Computed values

r2SCAN meta-GGA predicts that YCoGe2 [No. 63] has a resistivity at 300 K of 21.0 μΩ cm.
r2SCAN meta-GGA gives ZrN [No. 194] a resistivity at 300 K of 29.4 μΩ cm. Measurements on ZrN (cubic, Fm-3m) find a resistivity of 21.1 μΩ cm.
DFT (PBEsol) predicts that full-Heusler ScPd2Sn has a resistivity at 300 K of 51.5 μΩ cm. In the lab, it shows a resistivity of 86.38 μΩ cm (polycrystal, 300 K, ac van der Pauw four-probe).
r2SCAN meta-GGA gives Mo3C2 [No. 12] a resistivity at 300 K of 97.2 μΩ cm. Measurements on Mo3C2 (phase not stated) find a resistivity of 49 μΩ cm (298 K).
r2SCAN meta-GGA gives ErNiZnSi2 [P4/nmm] a resistivity at 300 K of 14.5 μΩ cm.
r2SCAN meta-GGA predicts that ScCuBe4 [No. 65] has a resistivity at 300 K of 10.8 μΩ cm.
r2SCAN meta-GGA gives ZrSiS [P4/nmm] a resistivity at 300 K of 19.2 μΩ cm. Measurements on it find a resistivity of 19.4 μΩ cm (tetragonal layered, single crystal, in the basal plane, 300 K, electrical transport).
r2SCAN meta-GGA gives PmMg2Cu4Ge4 [No. 139] a resistivity at 300 K of 13.6 μΩ cm.
r2SCAN meta-GGA gives RuRh3Be16Al4 [P3m1] a resistivity at 300 K of 19.3 μΩ cm.
r2SCAN meta-GGA predicts that ScTi2B4C [P63/mmc] has a resistivity at 300 K of 10.6 μΩ cm.
r2SCAN meta-GGA predicts that LiPd2Ga [I4/mmm] has a resistivity at 300 K of 5.0 μΩ cm.
r2SCAN meta-GGA predicts that Li3PtGe2 [I41/amd] has a resistivity at 300 K of 25.5 μΩ cm.
r2SCAN meta-GGA gives DyMgB4 [No. 65] a resistivity at 300 K of 10.3 μΩ cm.
r2SCAN meta-GGA predicts that MgNbB4 [No. 191] has a resistivity at 300 K of 15.9 μΩ cm.
r2SCAN meta-GGA gives ordered PtHg0.2Zn0.8 [No. 83] a resistivity at 300 K of 4.7 μΩ cm.
r2SCAN meta-GGA gives ScZr2B4C [No. 166] a resistivity at 300 K of 11.4 μΩ cm.
r2SCAN meta-GGA predicts that SrPt2Si [No. 166] has a resistivity at 300 K of 15.7 μΩ cm.
r2SCAN meta-GGA predicts that Sc3ZnAl7Ge [No. 2] has a resistivity at 300 K of 11.4 μΩ cm.
r2SCAN meta-GGA gives NdB2C [No. 135] a resistivity at 300 K of 60.2 μΩ cm.
r2SCAN meta-GGA gives Sc6RuN4 [I4/mmm] a resistivity at 300 K of 24.0 μΩ cm.